compound; space group; system; experimental value; method; result
platinum dioxide (PtO₂); -; two-dimensional (2D) nanosheet, in the unit cell of SnO₂; -; LDA; mean electron mass 2.11 electron masses
hexagonal zinc telluride; P6₃mc; (10-10)-plane biaxial strain: -0.8%; unstrained ZnTe (zincblende, F-43m): hole mass 0.6 m_e; N12; "hole mass (harmonic mean over directions) 0.256 m_e; energy relative to the unstrained cell 0.903 meV/atom; mean in-plane stress, positive in tension -0.762 GPa"
CH₄As₂O; P-42₁m; P = 3 GPa; -; r²SCAN+rVV10; calculated band gap 1.15 eV
Ba₂IrO₆; Fm-3m; -; -; r²SCAN+SOC; volume 15.2 Å³ per atom
C₂H₂N₂S₂; Pbca; -; -; MVS; calculated band gap 3.24 eV
Cu3LaAs2; P-3m1; -; -; r²SCAN+D3(BJ); energy of formation -0.61 eV per atom
Ga4Se3S; P63mc; +2.4% uniaxial strain along [1-100], other dimensions held; -; rev-vdW-DF2; calculated smallest direct gap 0.617 eV
C₁₂H₆N₂O₂S₂; P2₁/c; -; volume 11.47 Å³/atom (171 K, diffraction); PET-MAD-S 1.6+D3(BJ) (machine-learned potential); volume 11.4 Å³ per atom
K₂I₃BrF₂; I4mm; -; -; r²SCAN+D3(BJ); calculated band gap 1.06 eV
Ni2Mo2AgCu3; P4mm; -; -; PET-OMat-S (machine-learned potential); lowest optical phonon at the zone centre (negative if imaginary) 60.52 cm⁻¹
Na2AlFeO4; P2/m; -; -; GGA-PBEsol; energy of formation -2.01 eV per atom
Pb₂LiCuS₂F₂; P-4m2; (001)-plane biaxial strain: -1.2%; -; r²SCAN; volume 17.0 Å³ per atom
Hf3Al; Pm-3n; -; -; SG4; lowest optical phonon at the zone centre (negative if imaginary) 81.39 cm⁻¹
TiAl3Cu12; Fmm2; -1% uniaxial strain along [100]; -; r²SCAN; "density of states within about 0.4 eV of the Fermi level 0.290 states/eV per atom; energy relative to the unstrained cell 0.985 meV/atom; uniaxial stress, positive in tension -2.445 GPa"
Ca₂PbBiO₆; R3; (10-10)-plane biaxial strain: -1.5%; -; r²SCAN; volume 14.4 Å³ per atom
MgAg₂SiOSe₃; Cm; -; -; HSE06; mean distance from the O site to its first shell of neighbours 1.628 Å
Ca₃Au₂Mg₂Sb₄; P-3m1; -; -; SG4; calculated band gap 0.00 eV
AlB₄N₅; I-4; -; -; GFN1-xTB (tight binding); calculated band gap 4.82 eV
BaHfN2O8; P-3m1; -; -; SCAN; "onset of strong absorption (10 per μm) 5.083 eV; reflectance at 589 nm 8.802 %; refractive index at 589 nm 1.844; extinction coefficient at 589 nm 0.000; refractive index at 193 nm 2.357; extinction coefficient at 193 nm 0.368"
SnPd₃Te₆; R3m; -; -; MACE-MPA-0 (machine-learned potential); volume 25.6 Å³ per atom
MnPd₄Pt; C2/m; +3% biaxial (001) strain at constant perpendicular cell length; -; r²SCAN; "density of states within about 0.4 eV of the Fermi level 1.024 states/eV per atom; largest spin moment on one atom 4.207 μB"
Sn2Pb2GeSTe4; Imm2; +1% biaxial strain in the (001) plane, other dimensions held; -; GGA-PBEsol; "hole mass (harmonic mean over directions) 0.096 m_e; energy relative to the unstrained cell 2.220 meV/atom; mean in-plane stress, positive in tension 1.267 GPa"
cesium lead chloride (CsPbCl₃); Pm-3m; in the unit cell of CsPbBr₃; -; GGA-PBEsol; calculated smallest direct gap 2.320 eV
SrCu₃InS₄; Ama2; -; -; GGA-PBEsol; hole mass (harmonic mean over directions) 0.743 m_e